{"compound": "Zr₂AlN MAX phase", "system": "compare: mixture", "method": "DFT-PBEsol", "V0 (PBEsol) [Å^3/atom]": 16.08, "PBEsol formation energy [eV per atom]": -1.204}
{"compound": "rhombohedral LaGaO3", "space_group": "R-3c", "system": "compare: mixture", "method": "DFT-PBEsol", "V0 (PBEsol) [Å^3/atom]": 11.69, "PBEsol formation energy [eV per atom]": -2.768, "observed": "volume = 11.91 Å³/atom (diffraction)"}
{"compound": "Gd(OH)₃·H₂O", "space_group": "P2₁", "system": "compare: mixture", "method": "DFT-PBEsol", "V0 (PBEsol) [Å^3/atom]": 8.20, "PBEsol formation energy [eV per atom]": -1.722, "largest atomic magnetic moment calculated with the PBEsol functional [μB]": 6.84}
{"compound": "ThPtGe", "space_group": "P6₃mc", "system": "compare: mixture", "method": "DFT-PBEsol", "V0 (PBEsol) [Å^3/atom]": 21.17, "PBEsol formation energy [eV per atom]": -1.109}